First-principles data

With LDA, we obtain for PtSTe [P-6m2, no. 187] (cell parameters taken from TaSTe) a calculated energy band gap of 0.00 eV.
Calculations on WO2 [P42/mnm] (on the lattice of GeO2) with GGA-PBE yield a calculated energy band gap of 0.00 eV.
With AM05, we obtain for GaAl4P5 [I-4m2, no. 119] (under biaxial strain of -0.5% in the (001) plane) a calculated energy band gap of 1.45 eV.
When MgSiO3 (enstatite, Pbca) is measured, the band gap is 8.8 eV (300 K, normal-incidence specular reflectance). Calculations on akimotoite (MgSiO3) with HSE06@PBE yield a calculated energy band gap of 7.67 eV.
Measurements on LiInO2 (tetragonal, I41/amd) at ambient pressure find a band gap of 4.0 eV (powder, UV-vis diffuse reflectance). With PBE0@PBE, we obtain for LiInO2 [P-6m2, no. 187] (P = 4 GPa, initial space group P3m1) a calculated energy band gap of 2.85 eV.
Measurements on CdTe (F-43m) find a band gap of 1.44 eV (298 K). With GW (G0W0@PBE), we obtain for cubic CdTe a calculated energy band gap of 1.28 eV.
Calculations on a sheet of HfSeTe (+3.6% biaxial strain in its plane) with HSE yield a calculated energy band gap of 0.71 eV.
In experiments on unstrained BaTiO3 (perovskite, P4mm), the band gap is 3.3 eV (approximate). With GW (G0W0@PBE), we obtain for tetragonal perovskite BaTiO3 (-2.4% [110] uniaxial strain) a calculated energy band gap of 3.37 eV.
Calculations on SiPb [I-4m2, no. 119] (cell parameters taken from SiSn) with LDA yield a calculated energy band gap of 0.00 eV.
As measured, unstrained MnTe (P63/mmc) has a band gap of 1.27 eV. With GGA-PBEsol, we obtain for MnTe [Cmcm, no. 63] (+1.2% [010] uniaxial strain) a calculated energy band gap of 0.00 eV.
In the lab, BaO (Fm-3m) shows a band gap of 3.95 eV. With HSE, we obtain for BaO [P4/nmm, no. 129] a calculated energy band gap of 4.85 eV.
Calculations on InGaPAs [Cm, no. 8] (under biaxial strain of +3% in the (001) plane, other dimensions fixed) with PBE+D4 yield a calculated energy band gap of 0.00 eV.
With GW (G0W0@PBE), we obtain for ScAlN2 [P3m1, no. 156] a calculated energy band gap of 4.43 eV.
Calculations on WMoO6 [Pmm2, no. 25] (under biaxial strain of -4.5% in the (001) plane) with LDA yield a calculated energy band gap of 0.00 eV.
Experimentally, unstrained AuAgTe4 (P2/c) has a band gap of 0 eV (metallic, no gap). With GGA-PBEsol, we obtain for sylvanite (AuAgTe4) (+0.75% [010] uniaxial strain) a calculated energy band gap of 0.00 eV.
In the lab, unstrained In2O3 (rhombohedral (corundum-type), from the matched diffraction card and hexagonal indexing, R-3c) shows an optical gap of 3.08 eV (powder, UV-visible absorption). Calculations on corundum-type In2O3 [R-3c, no. 167] (+4.5% [1-100]/[0001] shear strain) with HSE06@PBE yield a calculated energy band gap of 2.64 eV.
With PBE0@PBE, we obtain for InTaO4 [Cmmm] a calculated energy band gap of 5.01 eV.
When Mg3P2 (Ia-3) is measured, the band gap is 1.6 eV (approximate value). Calculations on Mg3P2 [P-3m1] with HSE yield a calculated energy band gap of 1.84 eV.
Experiment gives NaNbO3 (Pbcm) a band gap of 3.48 eV. With WC, we obtain for NaNbO3 [Pm, no. 6] a calculated energy band gap of 1.95 eV.
With HSE, we obtain for Al3P2As [P3m1] a calculated energy band gap of 2.07 eV.
With PBEsol+D3, we obtain for In4P3As [Amm2, no. 38] (+2% [001] uniaxial strain) a calculated energy band gap of 0.15 eV.
Calculations on ErZnPb [F-43m, no. 216] with LDA (remark: not the ground state) yield a calculated energy band gap of 0.00 eV.
With LDA, we obtain for a sheet of PtSSe (-3% equibiaxial in-plane strain) a calculated energy band gap of 1.37 eV.
With PW91, we obtain for LaIn2 [Imma, no. 74] a calculated energy band gap of 0.00 eV.
With GGA-PBEsol, we obtain for a sheet of MoReS4 (uniaxial strain ε_xx = +1%, x ∥ shortest lattice vector) a calculated energy band gap of 0.00 eV.
Calculations on PbSiC2 [P3m1, no. 156] with LDA (remark: doubtful: the k-points may have missed a band edge, or a crossing of bands) yield a calculated energy band gap of 1.07 eV.
With PBE+D3(BJ), we obtain for CaBiS2F [P4/nmm, no. 129] (remark: doubtful: the k-points may have missed a band edge, or a crossing of bands) a calculated energy band gap of 0.80 eV.
Measurements on HfSiO4 (amorphous) find a band gap of 6.0 eV. With GGA-PBE, we obtain for HfSiO4 [P-42_1m, no. 113] a calculated energy band gap of 3.15 eV.
Calculations on LiPd2Mg [Fm-3m, no. 225] with GGA-PBEsol yield a calculated energy band gap of 0.00 eV.
Calculations on tetragonal PbTiO3 [P4mm] with PBE0 yield a calculated energy band gap of 3.70 eV.
Measurements on C (diamond) find a band gap of 5.5 eV (indirect, CVD diamond, EELS). Calculations on rhombohedral graphite (C) (R-3m starting geometry (form 1)) with LDA (remark: doubtful: the gap is so narrow that the bands may be crossed or inverted) yield a calculated energy band gap of 0.03 eV.
Calculations on BeCd2HgS4 [Pm] with GGA-PBE yield a calculated energy band gap of 1.00 eV.